First-principles data

Q: What does revPBE+D3(BJ) give for InGa<sub>3</sub>Se<sub>4</sub> (space group P3m1)?
A: The theoretical largest E<sub>g</sub> near the Fermi energy is 0.681 eV and the theoretical ε(lowest unoccupied) − ε(highest occupied) is 0.681 eV.

Task: estimate the LDA result for orthorhombic dicadmium stannate (010) (14.9 Å film) (remark: doubtful: it includes the strain energy of another functional's geometry).
Answer: specific surface energy 1.13 J/m2

Task: estimate the GGA-PBE result for H<sub>i</sub>[0] in HfGeSi<sub>4</sub>N<sub>8</sub> (space group I-4) (28-atom cell, from the pure elements) (remark: doubtful: it includes the strain energy of another functional's geometry).
Answer: energy of formation 1.39 eV

Task: estimate the GGA-PBE result for In2Ga2GeO8 (space group P1).
Answer: theoretical largest E<sub>g</sub> near the Fermi energy 1.409 eV and theoretical ε(lowest unoccupied) − ε(highest occupied) 1.409 eV

Task: estimate the r²SCAN result for Cu<sub>2</sub>As (100) (space group P4/nmm) (5.6 Å film).
Answer: average nearest-neighbor distance ⟨d<sub>NN</sub>⟩ 2.365 Å, slab thickness between the outermost nuclei 4.298 Å and smallest interatomic separation 2.321 Å

Task: estimate the PET-OMAD-S+D3(BJ) (machine-learned potential) result for Bi substituting for Ge in MgGeP2 (space group I-42d) (1 in 8).
Answer: substitutional energy 1.56 eV

Task: estimate the LDA result for Pb<sub>4</sub>CdSTe<sub>4</sub> (11-20) (space group R3m) (6.6 Å film) (remark: doubtful: it includes the strain energy of another functional's geometry).
Answer: specific surface energy 0.49 J/m2

In the lab, Co (Fm-3m) shows a volume of 11.13 Å³/atom (diffraction).
Task: estimate the GGA-PBEsol result for fcc cobalt metal.
Answer: volume per atom 10.5 A^3/atom

Task: estimate the r²SCAN result for Ge<sub>2</sub>Si (001) (space group C2/c) (16.2 Å film, hydrogen-capped).
Answer: ionisation energy 4.58 eV

Q: What does GGA-PBEsol give for TaNb3Cr8 (space group P3m1)?
A: The volume per atom is 13.5 A^3/atom.

Q: What does PET-OMat-S (machine-learned potential) give for In<sub>2</sub>PAs (space group Pmn2<sub>1</sub>)?
A: The formation energy is -0.23 eV per atom.

Experimentally, CdTiO3 (phase not stated) has a formation enthalpy of -1231 kJ/mol (298 K).
Task: estimate the GGA-PBE result for cadmium metatitanate (space group R3c).
Answer: formation energy -2.22 eV per atom

Task: estimate the LDA result for NiZnSe<sub>2</sub> (11-20) (space group R-3m) (3.6 Å film) (remark: doubtful: it includes the strain energy of another functional's geometry).
Answer: specific surface energy 0.68 J/m2

Task: estimate the GGA-PBEsol result for the (001) surface of ZrHfO4 (space group P2/c) (5.3 Å film).
Answer: average nearest-neighbor distance ⟨d<sub>NN</sub>⟩ 2.047 Å, slab thickness between the outermost nuclei 3.655 Å and smallest interatomic separation 2.029 Å

Q: What does r²SCAN give for V<sub>Al</sub>[0] (site 2 of 3) in Zn<sub>2</sub>InAl<sub>3</sub>O<sub>8</sub> (space group Cm) (28-atom cell, from the pure elements) (remark: doubtful: it includes the strain energy of another functional's geometry)?
A: The energy of formation is 11.89 eV.

Task: estimate the LDA result for Mg<sub>2</sub>PBr (11-20) (space group R3m) (16.9 Å film).
Answer: conduction band minimum below the vacuum level 4.56 eV

Q: What does GGA-PBE give for F<sub>O</sub> (site 3 of 3) in KLaTi<sub>2</sub>O<sub>6</sub> (space group Amm2) (1 in 18)?
A: The cell parameter a is 7.941 Å, the b-axis length is 5.572 Å, the unit-cell edge length c is 5.575 Å, the average bond length at the dopant site (2 nearest neighbors) is 2.083 Å and the change in average atomic volume is 0.229 %.

Q: What does LDA give for V<sub>Al</sub>[0] (site 3 of 5) in GaAl<sub>5</sub>P<sub>3</sub>Sb<sub>3</sub> (space group P1) (24-atom cell)?
A: The mean outward relaxation of the nearest neighbours around the defect is -0.315 Å and the largest atomic shift in the host crystal is 0.532 Å.

Q: What does WC give for MnP-type palladium monosilicide (001) (space group Pnma) (6.2 Å film)?
A: The workfunction is 4.50 eV.

Task: estimate the PBE+D3(BJ) result for an ultrathin sheet of Nb<sub>5</sub>S<sub>8</sub> (space group C2/m) (1 layer).
Answer: average nearest-neighbor distance ⟨d<sub>NN</sub>⟩ 2.455 Å, thickness t measured between outermost atomic centres 9.561 Å, cell parameter a 3.247 Å and b-axis length 5.727 Å

Q: What does GGA-PBEsol give for a neutral Ru vacancy in MoRuN2 (space group P63/mmc) (32-atom cell)?
A: The density of states N(E) averaged over approximately E<sub>F</sub> ± 0.4 eV is 0.620 states/eV per atom.

Task: estimate the LDA result for the (110) surface of GeSi3 (space group Pmma) (4.1 Å film, hydrogen-capped).
Answer: conduction band minimum below the vacuum level 3.25 eV

Q: What does GGA-PBEsol give for Zn substituting for Ga in ScInGaN3 (space group P3m1) (1 in 4)?
A: The substitutional energy is 1.55 eV.

Task: estimate the GGA-PBE result for V<sub>C</sub>[0] in hexagonal tungsten monocarbide (space group P-6m2) (under -3% of biaxial strain in the (0001) plane, 36-atom cell).
Answer: mean outward relaxation of the nearest neighbours around the defect 0.013 Å and largest atomic shift in the host crystal 0.037 Å

Q: What does SevenNet-l3i5 (machine-learned potential) give for P<sub>Se</sub> in β-disilver selenide (1 in 8) (remark: doubtful: it relaxed to a cell whose proportions differ from the given one's by over 8%)?
A: The substitutional energy is 0.72 eV.

Task: estimate the rSCAN result for TiCo<sub>6</sub>Ge<sub>6</sub> (space group P6/mmm) (remark: doubtful: it includes the strain energy of another functional's geometry).
Answer: formation energy -0.17 eV per atom

Q: What does GGA-PBE give for H<sub>i</sub>[0] in D022 VNi<sub>3</sub> (space group I4/mmm) (36-atom cell, Ni-rich)?
A: The energy of formation is 0.15 eV.

Q: What does MACE-MPA-0 (machine-learned potential) give for L10 PdPt?
A: The volume per atom is 15.4 A^3/atom.

Task: estimate the GGA-PBEsol result for Rb<sub>2</sub>KAuO (space group P4/mmm).
Answer: theoretical band-gap energy 0.17 eV

Task: estimate the GGA-PBEsol result for Mn substituting for Cu in Heusler ScCu2In (space group Fm-3m) (1 in 16).
Answer: substitutional energy 1.13 eV

In the lab, NaNCO (R3m) shows a = 3.576, c = 15.1 Å and a density of 1.937 g/cm³ (F5_1 type).
Task: estimate the r²SCAN result for NaNCO (space group R3m).
Answer: cell parameter a 3.560 Å, unit-cell edge length c 15.07 Å, volumetric mass density 1.958 g/cm^3, average nearest-neighbor distance ⟨d<sub>NN</sub>⟩ 1.504 Å and smallest interatomic separation 1.186 Å

Task: estimate the SCAN result for W2NbC3 (space group Cm) (remark: doubtful: it includes the strain energy of another functional's geometry).
Answer: formation energy -0.14 eV per atom